Computed values

## GaNbO4 (Cmmm), at 15 GPa
DFT-PBEsol results
lattice constant a: 6.353 Å
lattice constant b: 6.464 Å
lattice constant c: 2.982 Å
density: 6.146 g/cm³
mean distance to the nearest neighbour: 1.941 Å
mean distance from the Ga site to its 6 nearest neighbours: 1.947 Å

## InGaP2 (P3m1), biaxially strained by -2.4% in the (0001) plane
DFT (LDA) results
theoretical band gap: 0.61 eV
measured: InGaP2 (phase not stated): band gap 1.83 eV (p-type)

## Sr2CP2Cl2 (C2/m)
PET-OMat-S+D3(BJ) (machine-learned potential) results
remark: without LO-TO splitting
highest zone-center phonon frequency: 1309 cm⁻¹

## In (I4/mmm)
PET-OMAD-S (machine-learned potential) results
remark: doubtful
volume: 25.6 Å³ per atom
measured: volume 25.49 Å³/atom (diffraction)

## TaSi2 (Fddd)
CHGNet 0.3.0 (machine-learned potential) results
volume: 14.7 Å³ per atom
measured: TaSi2 (P6422): volume 14.47 Å³/atom (diffraction)

## W2Mo2S3Se5 (Pm), biaxially strained by -2.4% in the (001) plane
PBE+D3(BJ) results
remark: doubtful
mean electron effective mass: 0.58 electron masses

## SiGe3 (P-4m2), +3.6% biaxial (001) strain at constant perpendicular cell length
DFT (LDA) results
lowest optical phonon at the zone centre (negative if imaginary): 94.66 cm⁻¹

## AlGa2N3 (P3m1)
DFT (LDA) results
theoretical band gap: 2.57 eV
measured: AlGa2N3 (alloy, P63mc): band gap 4.09 eV (film, photoluminescence peak)